bismuth sulfide, isolated sheet, bilayer, parallel stacking, S above subsurface S by r2SCAN+D3(BJ) → lattice constant a 4.009 Å, mean distance to the nearest neighbour 2.773 Å, height between the outermost atoms 15.98 Å, spacing of the two layers' centres 9.376 Å
Ag2Cu2NiPdSn2 (Pm), 1 + 1 superlattice by PBEsol → calculated band gap 0.00 eV
rock-salt cesium bromide by PBEsol (remark: doubtful) → hole mass (harmonic mean over directions) 1.391 m_e
ScBiSe2Te, isolated sheet, two monolayers stacked with a 180° twist, tellurium above deeper-lying selenium by PBE+D3(BJ) (remark: doubtful) → electron affinity 3.89 eV
Cd2TeSe (#186) by r2SCAN+rVV10 (remark: doubtful: it includes the strain energy of another functional's geometry) → formation energy -0.59 eV per atom
GaS, sheet, two layers, parallel, S over S by HSE06@PBE → electron affinity 3.57 eV
Ga3AlP2Sb2 (#8) by PET-OMat-S (machine-learned potential) → bulk modulus 56 GPa
AlInB2N4 (#156), 1/1 SL by PBEsol → density 4.933 g/cm³, mean distance to the nearest neighbour 1.672 Å, lattice constant a 2.938 Å, lattice constant c 9.885 Å, mean distance from Al to its 4 nearest neighbours 1.851 Å, mean distance from In to its 4 nearest neighbours 2.060 Å
AlGaPAs (Pmm2), 1 + 1 superlattice by GLLB-SC → hole mass (harmonic mean over directions) 0.261 m_e
Zr4CN3 (#12) by PBEsol → formation energy -1.75 eV per atom
YHO2 (P21/m) by r2SCAN → density 4.590 g/cm³, mean distance to the nearest neighbour 1.616 Å, lattice constant a 4.305 Å, lattice constant b 3.636 Å, lattice constant c 5.960 Å, β of the conventional cell 109.0 °
Sc2In2AlGaN6 (#8), 2/2 SL by PBE → formation energy -0.80 eV per atom
Cu2MnSnSe2S2 (#42), 1/1 SL by PBE → density of states within about 0.4 eV of the Fermi level 0.200 states/eV per atom, spin polarisation near the Fermi level 11.37 %, largest spin moment on one atom 4.114 μB
YCuZnP2 (#156) by LDA → calculated band gap 0.00 eV
Ti2CoCu (#129) by BLYP (remark: doubtful: it includes the strain energy of another functional's geometry) → formation energy -0.15 eV per atom
CaCl2 (Fm-3m) by r2SCAN → lattice constant a 6.702 Å, density 2.449 g/cm³, mean distance to the nearest neighbour 2.902 Å, mean distance from Cl to its 4 nearest neighbours 2.902 Å; vs measured: CaCl2 (Pnnm): density = 2.1 g/cm³ (298 K)
epsilon-titanium hydride (#139) by PBEsol → volume 7.0 Å³ per atom; vs measured: volume = 7.25 Å³/atom (diffraction)
titanium diselenide, isolated sheet, parallel-stacked bilayer, Se on top of Ti by LDA → density of states within about 0.2 eV of the Fermi level 0.303 states/eV per atom, binding energy of the two layers 0.217 J/m²
In3GaTe2SeS (#156), 1/1 SL by MACE-MPA-0+D3(BJ) (machine-learned potential) → elastic constant C44 6.39 GPa, highest zone-centre vibration of the computed cell 251.5 cm⁻¹, Poisson's ratio (Hill average) 0.300
tin disulfide, isolated sheet, bilayer, one layer rotated by 180°, S directly above Sn by PBE+D3(BJ) → calculated band gap 1.40 eV
NiAs-type NiBi (P63/mmc) by r2SCAN → formation energy 0.03 eV per atom; vs measured: formation enthalpy = -7.8 kJ/mol
BaCaNb2O6 (#38) by MACE-MPA-0 (machine-learned potential) → volume 13.8 Å³ per atom
ZrSnSi4C2Ge4 (#25), 1/1 SL by PBE (remark: doubtful) → density of states within about 0.4 eV of the Fermi level 0.336 states/eV per atom
PbBr2, sheet, two layers, parallel, Br over Br by PBEsol → ionization energy 6.95 eV